Calculated properties

monoclinic KPb2Cl5 in P2_1/c; HSEsol (remark: it relaxed far from the starting structure); effective isotropic shear modulus μ: 12.2 GPa; isotropic Young's modulus: 31.5 GPa; Poisson's ratio of a randomly oriented polycrystal: 0.294; second-order elastic constant C11: 45.4 GPa; second-order elastic constant C12: 19.2 GPa; second-order elastic constant C13: 20.7 GPa [experiment: shear modulus = 14.3 GPa (G66, approximate), Young's modulus = 27 GPa (E3, approximate)]
orthorhombic ZnSb in Pbca; revPBE; effective isotropic shear modulus μ: 26.7 GPa; isotropic Young's modulus: 66.3 GPa; Poisson's ratio of a randomly oriented polycrystal: 0.243; second-order elastic constant C11: 73.5 GPa; second-order elastic constant C12: 26.8 GPa; second-order elastic constant C13: 25.9 GPa [experiment: shear modulus = 30.6 GPa (polycrystal, 295 K, from ultrasonic speeds and density), Young's modulus = 80.6 GPa (single crystal, 300 K, Hill average of ultrasonic elastic constants), Poisson's ratio = 0.253 (single crystal, 300 K, Hill average of ultrasonic elastic constants)]